DFT results

Within r2SCAN meta-GGA, cubic PbPtS (P213, No. 198) is found to have a calculated energy gap of 0.22 eV.
Within HSEsol, cubic TlPaO3 (Pm-3m, No. 221) is found to have a calculated energy gap of 4.03 eV.
Within r2SCAN meta-GGA, cubic Y6Al2O (Fm-3m, No. 225) is found to have a calculated energy gap of 0.00 eV.
Within r2SCAN+U, hexagonal HfTi2O3 (P-6, No. 174) is found to have a calculated energy gap of 0.50 eV.
Zn2SiO4 (Pc) was studied in r2SCAN meta-GGA, where its calculated energy gap equals 3.29 eV. Experiment gives Zn2SiO4 (willemite, R-3) a band gap of 5.4 eV.
Within r2SCAN+U, LiNiPO4 (Imma) is found to have a calculated energy gap of 3.79 eV. Measurements on LiNiPO4 (Pnma) find an optical gap of 5.1 eV (powder, main absorption edge in diffuse reflectance).
tetragonal HgIn4As5 (I-4, No. 82) was studied in r2SCAN meta-GGA, where its calculated energy gap equals 0.00 eV.
Mn2TeS (Pmn21) was studied in HSE06 hybrid DFT, where its calculated energy gap equals 2.45 eV.
r-BN was studied in HSE06 hybrid DFT, where its calculated energy gap equals 5.55 eV. Measurements on it find an optical gap of 5.95 eV (3-layer polytype, 8 K, micro-photoluminescence).
Within HSE06 hybrid DFT, Y(O2)F (P-6m2) is found to have a calculated energy gap of 4.93 eV.
Within HSE06 hybrid DFT, monoclinic Tl2Cd2O3 (P21/c, No. 14) is found to have a calculated energy gap of 0.91 eV.
Within r2SCAN+rVV10, hexagonal Re2C (P63/mmc, No. 194) is found to have a calculated energy gap of 0.00 eV.
triclinic (NO)(PF6) (P1, No. 1) was studied in HSE06 hybrid DFT, where its calculated energy gap equals 4.88 eV.
Within HSE06 hybrid DFT, rhombohedral Pb10Hf3Sn7O30 (R3, No. 146) is found to have a calculated energy gap of 3.94 eV.
Within HSE06 hybrid DFT, rhombohedral Mg17HgSi9 (R3, No. 146) is found to have a calculated energy gap of 0.50 eV.
orthorhombic BaBi3O4TeI (Pmn21, No. 31) was studied in r2SCAN meta-GGA, where its calculated energy gap equals 0.93 eV.